Crystal	Symmetry	System	Theory	Remark	Result	lab value
C3 Si2	C2/m	-	evGW0@r²SCAN	-	theoretical direct band gap 2.351 eV	-
VWRhPt	Pmmm	-	GAM	-	lowest q = 0 optical phonon frequency ν_opt (minus sign if imaginary) 137.4 cm-1	-
Au3 Se4 V1	P-43m	biaxially strained by -0.75% in the (110) plane	HSE06	without LO-TO splitting	top zone-centre optical mode 300 cm-1	-
In2 S1 Se1 Te1	P21/m	with the lattice vectors of Sb2SSeTe	GW (G0W0 from r²SCAN)	-	theoretical E_gap 0.98 eV	-
Au1 Cd1 Sn1	F-43m	with the lattice vectors of AgAuSn	r2SCAN	-	average nearest-neighbour interatomic distance 2.792 Å; avg. NN distance at the Cd site (4 neighbors) 2.792 Å	-
CsCaSbCl6	P312	-	r²SCAN+D3(BJ)-ATM	without LO-TO splitting	top zone-centre optical mode 262 cm-1	-
ScRh2Si2	I4/mmm	on the lattice of ScCu2Si2	r2SCAN	-	ρ_ab (phonon-limited, 300 K) 17.25 μΩ cm; e-ph resistivity at 300 K (I ∥ c) 7.402 μΩ cm; electron-phonon coupling constant λ 0.241; mean free path of electrons at 300 K 12.71 nm	-
ordered WS1.2Se0.8	Cm	-	GFN1-xTB (tight binding)	doubtful: it relaxed to a cell whose proportions differ from the given one's by over 8%	volume per atom 17.6 Å³ per atom	-
Bi1 Cl2 La1 O2	P4mm	-	HSE06	doubtful	direction-averaged hole mass m_h (harmonic mean) 1.466 mₑ	-
Ga1 Ge4 Mn4 Zn3	Amm2	-	PET-OMat-S (machine-learned potential)	-	ΔE_f -0.09 eV/atom	-
Hf6SeS5	P-62m	-	LDA	-	DOS within ~0.4 eV of E_F 0.329 states/eV per atom	-
InGaS2	Ima2	-	PET-MAD-S 1.6 (machine-learned potential)	-	Debye temperature from elastic constants 242.5 K	-
Sr2WMoO8	I-4	-	PBEsol	-	ΔE_f -2.66 eV/atom	-
orthorhombic platinum monogermanide	-	biaxially strained by -0.75% in the (100) plane	r2SCAN	without LO-TO splitting	top zone-centre optical mode 254 cm-1	-
Ti4 W1	I4/m	-	PBEsol	-	ΔE_f 0.02 eV/atom	-
Be1 Cd1 Hg1 Te3	P3m1	-	PBEsol	-	Debye temperature from elastic constants 174.8 K	-
MgOsO4	Pnc2	-	r2SCAN	doubtful	lowest q = 0 optical phonon frequency ν_opt (minus sign if imaginary) 165.3 cm-1	-
As2 Ba2 O1 Zn2	I4/mmm	-	MACE-MPA-0 (machine-learned potential)	-	ΔE_f -0.96 eV/atom	-
Ag2 Cd1 Ge1 S3 Se1	Cm	-	LDA	-	volume per atom 22.5 Å³ per atom	-
CrB-type vanadium monoboride	-	-	LDA	-	DOS within ~0.2 eV of E_F 0.312 states/eV per atom; average v_F 3.964 10⁵ m/s	-
TaV2MoP4	Pmm2	-	LDA	-	ΔE_f -0.90 eV/atom	-
Cu1 Ir1 Sr1 Zn1	R3m	-	r²SCAN+SOC	-	ΔE_f -0.24 eV/atom	-
ilmenite-type LiNbO3	R-3	-2% biaxial strain in the (11-20) plane	r2SCAN	without LO-TO splitting	top zone-centre optical mode 794 cm-1	unstrained LiNbO3 (R-3): highest zone-centre phonon = 738 cm⁻¹ (powder, Raman scattering)
Al1 C1 Zr6	R-3	with the lattice vectors of Zr6AlO	r2SCAN	-	average nearest-neighbour interatomic distance 2.356 Å; avg. NN distance at the C site (6 neighbors) 2.248 Å	-